Computed values

Calculations on Pt3Zn3Sn2 (#25) with PBEsol yield an a of 4.086 Å, a lattice parameter b of 5.732 Å, a lattice parameter c of 5.744 Å, a mass per unit volume of 12.57 g/cm^3, a mean nearest-neighbour distance of 2.641 Å and a shortest Sn nearest-neighbour distance of 2.769 Å.
With PBE, we obtain for Sm2Fe15Ga2C3 (R-3m) an a of 8.725 Å and a lattice parameter c of 12.58 Å.
Measurements on CdSe (P63mc) find a = 4.3, c = 7.02 Å (hexagonal, single crystal) and a density of 5.66 g/cm³ (cadmoselite, wurtzite type, X-ray density). With PBEsol, we obtain for wurtzite CdSe (P63mc) an a of 4.302 Å, a lattice parameter c of 7.021 Å, a mass per unit volume of 5.648 g/cm^3 and a mean nearest-neighbour distance of 2.633 Å.
Calculations on Cd2Mg6S5Se3 (#156) ((0001) biaxial strain, ε = -1.5%) with PBEsol yield an a of 4.047 Å, a lattice parameter c of 27.03 Å, a mass per unit volume of 3.326 g/cm^3, a mean nearest-neighbour distance of 2.475 Å, a shortest S nearest-neighbour distance of 2.438 Å and a distance from sulfur to the furthest atom in its first coordination sphere of 2.508 Å.
When CaCoO3 (Pm-3m) is measured, a = 3.734 Å (cubic perovskite). Calculations on cubic perovskite CaCoO3 with PBEsol yield an a of 3.704 Å, a mass per unit volume of 4.804 g/cm^3 and a mean nearest-neighbour distance of 2.005 Å.
Calculations on AgNiSiO4 (#19) with PBE+U yield an a of 7.282 Å, a lattice parameter b of 7.321 Å and a lattice parameter c of 7.472 Å.
In experiments on unstrained MgGeN2 (Pna21), the density is 4.41 g/cm³ (X-ray density, X-ray powder diffraction). Calculations on magnesium germanium nitride (#166) ((0001) biaxial strain, ε = -1%) with PBEsol yield an a of 2.935 Å, a lattice parameter c of 14.96 Å, a mass per unit volume of 5.580 g/cm^3, a mean nearest-neighbour distance of 2.067 Å, a shortest N nearest-neighbour distance of 2.027 Å and a distance from nitrogen to the furthest atom in its first coordination sphere of 2.185 Å.
With PBE, we obtain for MoGeSi (#65) (uniaxial strain ∥ [001]: -1.2%) an a of 4.645 Å, a lattice parameter b of 8.094 Å, a lattice parameter c of 4.580 Å, a mass per unit volume of 7.585 g/cm^3, a mean nearest-neighbour distance of 2.632 Å and a shortest Si nearest-neighbour distance of 2.598 Å.
Calculations on ZrTiN2 (#166) ((0001) biaxial strain, ε = -1%) with PBEsol yield an a of 3.077 Å, a lattice parameter c of 15.29 Å, a mass per unit volume of 6.640 g/cm^3, a mean nearest-neighbour distance of 2.160 Å, a shortest Zr nearest-neighbour distance of 2.243 Å and a distance from zirconium to the furthest atom in its first coordination sphere of 2.243 Å.
With PBEsol, we obtain for NaMg14V (#187) an a of 6.338 Å, a lattice parameter c of 10.24 Å, a mass per unit volume of 1.930 g/cm^3, a mean nearest-neighbour distance of 3.078 Å, a shortest Mg nearest-neighbour distance of 3.035 Å and a distance from magnesium to the furthest atom in its first coordination sphere of 3.247 Å.
In the lab, LiZnPS4 (I-4) at ambient pressure shows a = 5.738, c = 8.914 Å (diffraction). With PBE, we obtain for lithium zinc thiophosphate (#82) (at a pressure of 1 GPa) an a of 5.745 Å, a lattice parameter c of 9.027 Å, a mass per unit volume of 2.581 g/cm^3, a mean nearest-neighbour distance of 2.154 Å, a shortest S nearest-neighbour distance of 2.063 Å and a distance from sulfur to the furthest atom in its first coordination sphere of 2.063 Å.
With PBE, we obtain for Ga2AsSb (Pmm2) (-1.2% biaxial strain in the (100) plane) an a of 4.265 Å, a lattice parameter b of 12.60 Å, a lattice parameter c of 5.880 Å, a mass per unit volume of 5.298 g/cm^3, a mean nearest-neighbour distance of 2.534 Å and a shortest As nearest-neighbour distance of 2.480 Å.
Calculations on Mg4Zn3O7 (#160) (at a pressure of 8 GPa) with PBE yield an a of 2.987 Å, a lattice parameter c of 51.13 Å, a mass per unit volume of 5.111 g/cm^3, a mean nearest-neighbour distance of 2.102 Å, a shortest O nearest-neighbour distance of 2.084 Å and a distance from oxygen to the furthest atom in its first coordination sphere of 2.138 Å.
With PBE, we obtain for Ag5CuIn2 (Pmm2) (+3% uniaxial strain along [010]) an a of 4.742 Å, a lattice parameter b of 6.078 Å, a lattice parameter c of 5.094 Å, a mass per unit volume of 9.417 g/cm^3, a mean nearest-neighbour distance of 2.908 Å and a shortest In nearest-neighbour distance of 2.886 Å.
With LDA, we obtain for FeCoNi (#44) an a of 2.395 Å, a lattice parameter b of 3.481 Å, a lattice parameter c of 7.310 Å, a mass per unit volume of 9.452 g/cm^3, a mean nearest-neighbour distance of 2.395 Å and a shortest Co nearest-neighbour distance of 2.395 Å.
With PBE+U, we obtain for V4Cr2O9F3 (#38) an a of 9.179 Å, a lattice parameter b of 6.315 Å and a lattice parameter c of 6.727 Å.
With PBE, we obtain for HfNi4As2 (P42/mnm) an a of 7.045 Å and a lattice parameter c of 3.751 Å.
Calculations on Sn4C3Ge (#156) with rev-vdW-DF2 yield an a of 3.702 Å, a lattice parameter c of 12.80 Å, a mass per unit volume of 6.375 g/cm^3, a mean nearest-neighbour distance of 2.262 Å, a shortest C nearest-neighbour distance of 2.209 Å and a distance from carbon to the furthest atom in its first coordination sphere of 2.247 Å.
Calculations on Pb8C7Ge (#156) (at a pressure of 6 GPa) with rev-vdW-DF2 yield an a of 3.675 Å, a lattice parameter c of 25.89 Å, a mass per unit volume of 9.948 g/cm^3, a mean nearest-neighbour distance of 2.291 Å, a shortest Ge nearest-neighbour distance of 2.781 Å and a distance from germanium to the furthest atom in its first coordination sphere of 2.818 Å.
With PBE, we obtain for KFeSe2 (#15) ((001) biaxial strain, ε = +3%) (remark: not the ground state) an a of 7.557 Å, a lattice parameter b of 12.04 Å, a lattice parameter c of 5.551 Å, a mass per unit volume of 3.608 g/cm^3, a mean nearest-neighbour distance of 2.614 Å and a shortest K nearest-neighbour distance of 3.452 Å.
Calculations on Ca3WO6 (R-3) (-1% biaxial strain in the (0001) plane) with r2SCAN yield an a of 9.296 Å, a lattice parameter c of 11.12 Å, a mass per unit volume of 4.790 g/cm^3, a mean nearest-neighbour distance of 2.041 Å, a shortest W nearest-neighbour distance of 1.930 Å and a distance from tungsten to the furthest atom in its first coordination sphere of 1.938 Å.
Calculations on Pb2SnSe3 (I4/mmm) (at 1 GPa) with PBEsol yield an a of 4.254 Å, a lattice parameter c of 18.05 Å, a mass per unit volume of 7.832 g/cm^3, a mean nearest-neighbour distance of 2.979 Å, a shortest Sn nearest-neighbour distance of 2.951 Å and a distance from tin to the furthest atom in its first coordination sphere of 3.008 Å.
Calculations on Co3Ni2Si10 (#12) ((001) biaxial strain, ε = +2.4%) with PBE yield an a of 12.91 Å, a lattice parameter b of 3.892 Å, a lattice parameter c of 9.277 Å, a mass per unit volume of 4.798 g/cm^3, a mean nearest-neighbour distance of 2.322 Å and a shortest Ni nearest-neighbour distance of 2.350 Å.
With PBE, we obtain for NaLiPNbS6 (#146) an a of 6.421 Å, a lattice parameter c of 20.57 Å, a mass per unit volume of 2.349 g/cm^3 and a mean nearest-neighbour distance of 2.207 Å.
Calculations on ScTaMo2 (P2/m) (-1% biaxial strain in the (001) plane) with PBE yield an a of 2.809 Å, a lattice parameter b of 4.435 Å, a lattice parameter c of 5.622 Å, a mass per unit volume of 10.01 g/cm^3, a mean nearest-neighbour distance of 2.754 Å and a shortest Ta nearest-neighbour distance of 2.739 Å.
With PBEsol, we obtain for Co2Pd (#164) ((0001) biaxial strain, ε = -2%) an a of 2.536 Å, a lattice parameter c of 6.288 Å, a mass per unit volume of 10.64 g/cm^3, a mean nearest-neighbour distance of 2.440 Å, a shortest Pd nearest-neighbour distance of 2.536 Å and a distance from palladium to the furthest atom in its first coordination sphere of 2.641 Å.
Measurements on Y2CdS4 (spinel, Fd-3m) at ambient pressure find a = 11.172 Å and a density of 3.94 g/cm³ (X-ray density). With r2SCAN, we obtain for Y2CdS4 thiospinel (at a pressure of 1.5 GPa) an a of 11.17 Å, a mass per unit volume of 3.988 g/cm^3, a mean nearest-neighbour distance of 2.595 Å, a shortest Y nearest-neighbour distance of 2.722 Å, a distance from yttrium to the furthest atom in its first coordination sphere of 2.722 Å and a volume change of -2.078 %.
Calculations on WMo2ReS8 (#156) ((0001) biaxial strain, ε = +0.5%) with PBE+D3(BJ) yield an a of 3.164 Å, a lattice parameter c of 23.95 Å, a mass per unit volume of 6.542 g/cm^3, a mean nearest-neighbour distance of 2.402 Å, a shortest W nearest-neighbour distance of 2.410 Å and a distance from tungsten to the furthest atom in its first coordination sphere of 2.411 Å.
Calculations on VCrSe2 (#12) ((001) biaxial strain, ε = +1%) with PBE yield an a of 6.300 Å, a lattice parameter b of 3.904 Å, a lattice parameter c of 5.944 Å, a mass per unit volume of 5.930 g/cm^3, a mean nearest-neighbour distance of 2.581 Å and a shortest Se nearest-neighbour distance of 2.566 Å.
Calculations on GaAlP2 (#156) ((11-20) biaxial strain, ε = -1.2%) with PBE yield an a of 3.856 Å, a lattice parameter c of 6.313 Å, a mass per unit volume of 3.210 g/cm^3, a mean nearest-neighbour distance of 2.364 Å, a shortest Al nearest-neighbour distance of 2.361 Å and a distance from aluminum to the furthest atom in its first coordination sphere of 2.372 Å.
With PBE, we obtain for TaW3Si8 (#12) (uniaxial strain ∥ [100]: +2%) an a of 8.762 Å, a lattice parameter b of 3.223 Å, a lattice parameter c of 12.59 Å, a mass per unit volume of 9.362 g/cm^3, a mean nearest-neighbour distance of 2.635 Å and a shortest W nearest-neighbour distance of 2.618 Å.
With PBEsol, we obtain for MgZnO2 (#31) (at a pressure of 10 GPa) an a of 3.215 Å, a lattice parameter b of 5.491 Å, a lattice parameter c of 5.032 Å, a mass per unit volume of 4.550 g/cm^3, a mean nearest-neighbour distance of 1.926 Å and a shortest Zn nearest-neighbour distance of 1.934 Å.